{"compound": "silver aluminum telluride", "space_group": "Pmn2₁, orthorhombic", "method": "PBEsol+D3(BJ)", "remark": "doubtful: it includes the strain energy of another functional's geometry", "ΔHf [eV/atom]": -0.09}
{"compound": "V₅Si", "space_group": "Cmmm, orthorhombic", "system": "P = 3 GPa", "method": "LDA", "density of states within about 0.2 eV of the Fermi energy [states/eV per atom]": 0.992}
{"compound": "MgHfNiZn", "space_group": "F-43m", "method": "revTPSS", "density of states within about 0.2 eV of the Fermi energy [states/eV per atom]": 0.529, "mean Fermi speed [10⁵ m/s]": 3.946}
{"compound": "Au₃In", "space_group": "I4/mmm, tetragonal", "method": "HSE06", "calculated band gap [eV]": 0.00}
{"compound": "TiSn2Se6", "space_group": "C2/m", "system": "-2.4% uniaxial strain along [010]", "method": "rVV10", "lowest zone-center optical phonon frequency (negative if imaginary) [cm⁻¹]": -36.87}
{"compound": "WCu₄", "space_group": "I4/m, tetragonal", "method": "r2SCAN", "mean atomic volume [Å^3/atom]": 12.4}
{"compound": "In₅AlAs₆", "space_group": "P-4m2, tetragonal", "system": "using the In₅AlP₆ cell parameters", "method": "HSE06", "calculated direct gap Eg,dir [eV]": 1.340}
{"compound": "CdCN2", "space_group": "R-3m", "system": "+0.8% biaxial strain in the (11-20) plane", "method": "DD-RSH-CAM", "calculated direct gap Eg,dir [eV]": 4.398}
{"compound": "BaSrNi₂O₆", "space_group": "Fm-3m, cubic", "method": "LAK", "remark": "doubtful", "net spin moment [μB per atom]": 0.25}
{"compound": "CdMgSTe", "space_group": "Pmm2, orthorhombic", "method": "HSE06", "calculated band gap [eV]": 1.92}
{"compound": "potassium hydrosulfide", "space_group": "P2₁/m, monoclinic", "system": "+2.4% biaxial strain parallel to (001), zero out-of-plane strain", "method": "PET-OMAD-S (machine-learned potential)", "energy difference ΔE with respect to the unstrained lattice [meV/atom]": 2.990, "⟨σ∥⟩ (tension positive) [GPa]": 0.840}
{"compound": "La₂RhPtGa₆", "space_group": "Amm2, orthorhombic", "method": "PET-OMAD-S (machine-learned potential)", "mean atomic volume [Å^3/atom]": 19.4}
{"compound": "germanium ditelluride", "space_group": "Fdd2, orthorhombic", "system": "biaxially strained by -3% in the (001) plane", "method": "HSE06", "calculated direct gap Eg,dir [eV]": 1.252}
{"compound": "Li₂MgZnH₆", "space_group": "R3, rhombohedral", "system": "P = 12 GPa", "method": "evGW0@r2SCAN", "calculated direct gap Eg,dir [eV]": 5.684}
{"compound": "YZrGe", "space_group": "P4/nmm, tetragonal", "method": "vdW-DF-cx", "density of states within about 0.2 eV of the Fermi energy [states/eV per atom]": 0.884}
{"compound": "wurtzite BeO", "space_group": "P63mc", "system": "+2% uniaxial strain along [11-20]", "method": "Tersoff (force field)", "mean atomic volume [Å^3/atom]": 7.5, "lab value": "unstrained BeO (P63mc): volume = 6.90 Å³/atom (diffraction)"}